Simulation summary

BiSb₃Se₄Te₂ (#8), sheet, thickness of 3 layers by HLE17 (remark: doubtful) -> electron affinity χ 5.79 eV
SnGeSSe₃ (#11), sheet, 1-layer slab by HSE06+D3 -> electron affinity χ 5.36 eV
SrInAlTe₄, (100) film, slab thickness of about 12 Å, indexed in the ordered cell, Te atoms nearest the surface replaced with Se by optB88-vdW -> electron affinity χ 4.43 eV
(100)-oriented TiGeO₄ surface (#119), thickness t = 5.6 Å by DFT (PBEsol) -> electron affinity χ 4.51 eV
Mg₂PbS₃, (11-20) film, slab thickness of about 8 Å, indexed in the ordered cell, Pb atoms nearest the surface replaced with Hg by hybrid DFT (HSE06) -> electron affinity χ 4.79 eV
(11-20)-oriented Hg₂Zn₃Se₃Te₂ surface (#160), thickness t = 4.2 Å by AM05 -> electron affinity χ 3.26 eV
InGeTe (#166), sheet, thickness of 2 layers by r2SCAN+rVV10 -> electron affinity χ 4.98 eV
ordered In₀.₅Ga₀.₅Te (#164), sheet, thickness of 3 layers by HSE06+D3 (remark: doubtful) -> electron affinity χ 3.95 eV
(100)-oriented Pb₂Cd₂SnSe₅ surface (#166), thickness t = 10.7 Å by hybrid DFT (HSE06) -> electron affinity χ 4.04 eV
Hf₂PtS₃Se₃, Bi substitutional on Se (Bi_Se) (site 1 of 3) in a sheet, substituted fraction x = 1/9 by DFT (r2SCAN) (remark: doubtful) -> electron affinity χ 4.88 eV
(11-20)-oriented delafossite ScAgO₂ surface, thickness t = 6.4 Å by MGGAC -> electron affinity χ 2.42 eV
RbNaHg2Br6 (R-3), (11-20) surface, 7.1 Å film by PBEsol+D3 (remark: doubtful: the cells may differ in a second way, such as a distortion that only some of them made, so their differences needn't come from the stated change) -> electron affinity χ 4.05 eV
KLiS, (100) film, approximately 13 Å thick by DFT (r2SCAN) -> electron affinity χ 1.16 eV
ε-InSe, sheet, thickness of 2 layers by HSE06@PBE -> electron affinity χ 4.32 eV [experiment: InSe (layered, R3m): electron affinity = 4.45 eV (few layers)]
(100)-oriented BeHgZnS₃ surface (#44), thickness t = 5.6 Å by DFT (PBEsol) -> electron affinity χ 4.14 eV
ScInSe2 (R3m), (11-20) surface, 3.8 Å film by r2SCAN+SOC -> electron affinity χ 3.53 eV
(010)-oriented CsMgTlTe₂ surface (#12), thickness t = 4.7 Å by DFT (PBEsol) -> electron affinity χ 1.80 eV
SnTeS₄ (#12), sheet, thickness of 3 layers by rVV10 -> electron affinity χ 5.53 eV
(010)-oriented PbN₃Br surface (#62), thickness t = 6.3 Å by DFT (r2SCAN) -> electron affinity χ 3.53 eV
(001)-oriented GaS surface (#58), thickness t = 10.9 Å by DFT-LDA -> electron affinity χ 4.38 eV
(010)-oriented BiInSe₃ surface (#62), thickness t = 8.2 Å by DFT (PBEsol) -> electron affinity χ 4.37 eV
(100)-oriented Cs₂SnCl₃Br surface (#107), thickness t = 5.5 Å by DFT (PBEsol) -> electron affinity χ 2.05 eV
AgCuF3 (Pnma), (100) surface, 8.3 Å film by hybrid DFT (HSE06) (remark: doubtful) -> electron affinity χ 4.69 eV
ThNI (#129), sheet, 1-layer slab by rVV10 -> electron affinity χ 3.36 eV